Simulation summary

With GGA-PBE, we obtain for Ba₂LaRuO₆ (R3̄, #148) a lattice parameter along the a axis of 6.127 Å, a cell parameter along the c axis of 14.81 Å, a mass per unit volume of 6.319 g cm⁻³, a ⟨dNN⟩ of 2.185 Å, a smallest first-neighbour distance of oxygen of 1.979 Å and a longest O bond length in the first coordination shell of 1.979 Å.

With PBE+U, we obtain for Li₆V₂CrF₁₈ (C2/m, #12) a net spin moment of 0.15 μB/atom.

Calculations on AgAuCuSn (P3m1) (-3% biaxial strain in the (0001) plane, other dimensions held) with GGA-PBEsol (remark: doubtful) yield a strain energy Es of 24.43 meV per atom.

Calculations on ZrHf2N4 (Pm) with PET-OMat-S (machine-learned potential) yield a polycrystalline shear modulus in the Voigt-Reuss-Hill approximation of 42.41 GPa, a VRH-averaged elastic modulus E of 114.5 GPa, a Voigt-Reuss-Hill Poisson ratio ν_VRH of 0.350, a longitudinal wave velocity of the polycrystalline aggregate of 4.982 km s⁻¹, a polycrystalline transverse sound velocity of 2.391 km s⁻¹ and a Debye temperature from elastic constants of 316.8 K.

With PET-OMat-S (machine-learned potential), we obtain for β-K₂Hg₃Sn₂S₈ (remark: without LO-TO splitting) a highest phonon wavenumber at q = 0 (without LO–TO splitting) of 351 1/cm.

Calculations on a 2D sheet of GeBiSbTe₄ with LDA yield a me* of 0.09 m₀.

Calculations on a 2D sheet of Pt₂OTe with PBE+SOC yield a calculated electronic band gap of 0.00 eV.

Calculations on Ti4Co7Al6 (Im-3m) with MACE-MPA-0 (machine-learned potential) (remark: without LO-TO splitting) yield a highest phonon wavenumber at q = 0 (without LO–TO splitting) of 375 1/cm.

Calculations on cubic ZrP (under 7.5 GPa) with PET-OMAD-S (machine-learned potential) (remark: without LO-TO splitting) yield a highest phonon wavenumber at q = 0 (without LO–TO splitting) of 364 1/cm.

With GGA-PBE, we obtain for inverse spinel MgGa2O4 (Imma) (remark: doubtful: the differences between the cells may be largely numerical noise or rounding) a hole conductivity effective mass (directional harmonic mean) of 0.856 m₀.

With PET-OMat-S (machine-learned potential), we obtain for LaTaO₄ (P2/c, #13) (+1% axial strain in the [001] direction) an atomic volume of 14.1 Å^3/atom. In experiments on unstrained LaTaO4 (Cmc21), the volume is 13.61 Å³/atom (diffraction).

Calculations on rock-salt YN (Fm3̄m, #225) with GGA-PBE yield a bulk elastic modulus of 159 GPa.

With GGA-PBE, we obtain for AlSb (P4/mmm, #123) a lowest zone-centre optic mode frequency (negative when imaginary) of 105.8 1/cm.

Calculations on CoNiGeSi (P2₁, #4) (+2% axial strain in the [010] direction) with GGA-PBE yield a calculated electronic band gap of 0.00 eV.

Calculations on Rb₂CoF₅ (C2/m, #12) with PBE+U yield a net spin moment of 0.00 μB/atom.

With GGA-PBEsol, we obtain for HfNb2CN2 (P3m1) (+2% biaxial strain in the (11-20) plane, other dimensions held) an electronic density of states near the Fermi level (within about 0.2 eV) of 0.436 states/eV per atom, a strain energy Es of 18.52 meV per atom and a ⟨σ∥⟩ (tension positive) of 13.03 GPa.